DFT results

At the HSE06 level, a neutral vacant tin site (Vac_Sn) (next to 3 S and 3 Se) in a sheet of PtSn₂S₄Se₂ (cell size N_atoms = 27) shows a calculated largest energy gap near the Fermi level of 1.306 eV and a calculated electronic gap between occupied and empty levels of 1.306 eV.
At the HSE03 level, N substituting for O (5-fold site) in Na2UO4 (space group Pbam) (12.5% N) shows a calculated largest energy gap near the Fermi level of 1.443 eV, a calculated electronic gap between occupied and empty levels of 1.310 eV and a highest spin moment of any atom of 0.382 Bohr magnetons.
At the r2SCAN+rVV10 level, a neutral vacant aluminum site (Vac_Al) (site 2 of 2) in Al₆GaAs₇ (space group R3) (cell size N_atoms = 56) shows a calculated largest energy gap near the Fermi level of 1.135 eV and a calculated electronic gap between occupied and empty levels of 0.246 eV.
According to r2SCAN+rVV10, GaCuSi₂O₆ (space group R3) has a calculated largest energy gap near the Fermi level of 1.039 eV and a calculated electronic gap between occupied and empty levels of 0.744 eV.
At the DD-RSH-CAM level, Ag3PSe4 (space group P-43n) shows a calculated largest energy gap near the Fermi level of 1.185 eV and a calculated electronic gap between occupied and empty levels of 1.185 eV.
In the lab, In0.25Ga0.75As (alloy, F-43m) shows a band gap of 1.18 eV (film, strained on GaAs, optical measurement). According to HSE06, ordered In₀.₂₅Ga₀.₇₅As (space group Pmm2) has a calculated largest energy gap near the Fermi level of 0.938 eV and a calculated electronic gap between occupied and empty levels of 0.938 eV.
At the HSE06 level, chromium incorporated on the iron sublattice (Cr_Fe) in FeLiPO₄ (space group Cmcm) (on 1 of 4 sublattice sites) (remark: doubtful) shows a calculated largest energy gap near the Fermi level of 3.010 eV.
According to HISS, cadmium incorporated on the aluminum sublattice (Cd_Al) (site 1 of 2) in TaAlBa₂O₆ (space group R3̄m) (on 1 of 4 sublattice sites) (remark: doubtful: the run may have ended in a false, metastable or unconverged electronic or spin state) has a calculated largest energy gap near the Fermi level of 4.854 eV, a calculated electronic gap between occupied and empty levels of 0.000 eV and a highest spin moment of any atom of 0.366 Bohr magnetons.
At the HSE06 level, a neutral Sr vacancy in SrZrO3 (space group C2/m) (40-atom cell) shows a calculated largest energy gap near the Fermi level of 3.473 eV, a calculated electronic gap between occupied and empty levels of 0.082 eV, a net spin magnetization integrated over the cell of 2 Bohr magnetons and a highest spin moment of any atom of 0.546 Bohr magnetons.
According to revTPSS, a neutral vacant oxygen site (Vac_O) (next to 1 Te) in SrTeO₄ (space group C2/c) (cell size N_atoms = 24) has a calculated largest energy gap near the Fermi level of 2.518 eV and a calculated electronic gap between occupied and empty levels of 2.518 eV.
According to HSE06, Mg16O4AsS11 (space group Cm) has a calculated largest energy gap near the Fermi level of 1.527 eV, a calculated electronic gap between occupied and empty levels of 1.527 eV and a highest spin moment of any atom of 0.475 Bohr magnetons.
In experiments on TiSn2O4 (P42/mbc), the optical gap is 1.5 eV (roughly, the onset of the photovoltage, at an unstated temperature, by surface photovoltage spectroscopy, on a powder). According to HSE06, TiSn₂O₄ (space group P4₂/mbc) has a calculated largest energy gap near the Fermi level of 1.929 eV and a calculated electronic gap between occupied and empty levels of 1.929 eV.
Experiment gives ZnSe (F-43m) a band gap of 2.71 eV (direct). At the AK13 level, ZnSe shows a calculated largest energy gap near the Fermi level of 2.691 eV and a calculated electronic gap between occupied and empty levels of 2.691 eV.
At the PBEsol level, S substituting for Cl (4-fold site) in KCl3 (space group P-1) (1 in 24) (remark: doubtful) shows a calculated largest energy gap near the Fermi level of 0.698 eV.
According to DD-r2SCANH, a neutral vacant germanium site (Vac_Ge) in Cs₂GeSe₃ (space group C2/m) (cell size N_atoms = 36) has a calculated largest energy gap near the Fermi level of 3.386 eV and a calculated electronic gap between occupied and empty levels of 3.386 eV.
According to HSE06, fluorine incorporated on the oxygen sublattice (F_O) (site 2 of 2) in AuLa₂LiO₂Te₂ (space group P4̄m2) (on 1 of 8 sublattice sites) has a calculated largest energy gap near the Fermi level of 1.915 eV and a calculated electronic gap between occupied and empty levels of 0.000 eV.
At the PBEsol level, Rb₂TeO₄ (space group I4/mmm) shows a calculated largest energy gap near the Fermi level of 1.200 eV and a calculated electronic gap between occupied and empty levels of 1.200 eV.
According to M06, a neutral tellurium-on-selenium antisite (Te_Se) (site 1 of 2) in MoSeTe (space group P3̄m1) (cell size N_atoms = 36) has a calculated largest energy gap near the Fermi level of 1.611 eV and a calculated electronic gap between occupied and empty levels of 1.611 eV.
According to DD-r2SCANH, selenium incorporated on the sulfur sublattice (Se_S) (site 2 of 3) in P₂S₅ (space group C2/c) (on 1 of 40 sublattice sites) has a calculated largest energy gap near the Fermi level of 3.286 eV and a calculated electronic gap between occupied and empty levels of 3.286 eV.
When undoped TiSr2O3F2 (P4/nmm) is measured, the band gap is 3.36 eV (powder, 295 K, diffuse reflectance). According to r2SCAN+D3(BJ), vanadium incorporated on the titanium sublattice in TiSr₂O₃F₂ (space group P4/nmm) (25% V-doped) (remark: doubtful) has a calculated largest energy gap near the Fermi level of 0.916 eV.
Measurements on BN (hexagonal, P63/mmc) find a band gap of 5.95 eV (single crystal, direct). At the HSE06 level, w-BN shows a calculated largest energy gap near the Fermi level of 6.517 eV and a calculated electronic gap between occupied and empty levels of 6.517 eV.
In experiments on undoped WO3 (phase not stated), the band gap is 2.6 eV (direct). At the HSE06 level, tellurium incorporated on the tungsten sublattice (Te_W) in α-WO₃ (space group P4/ncc) (on 1 of 8 sublattice sites) shows a calculated largest energy gap near the Fermi level of 2.190 eV and a calculated electronic gap between occupied and empty levels of 2.190 eV.
At the PBE0 level, SnHfS₄ (space group P3m1) shows a calculated largest energy gap near the Fermi level of 2.674 eV and a calculated electronic gap between occupied and empty levels of 2.674 eV.
At the HSE06 level, a neutral selenium-on-magnesium antisite (Se_Mg) in MgSe₂ (space group Pnnm) (cell size N_atoms = 24) shows a calculated largest energy gap near the Fermi level of 0.908 eV and a calculated electronic gap between occupied and empty levels of 0.908 eV.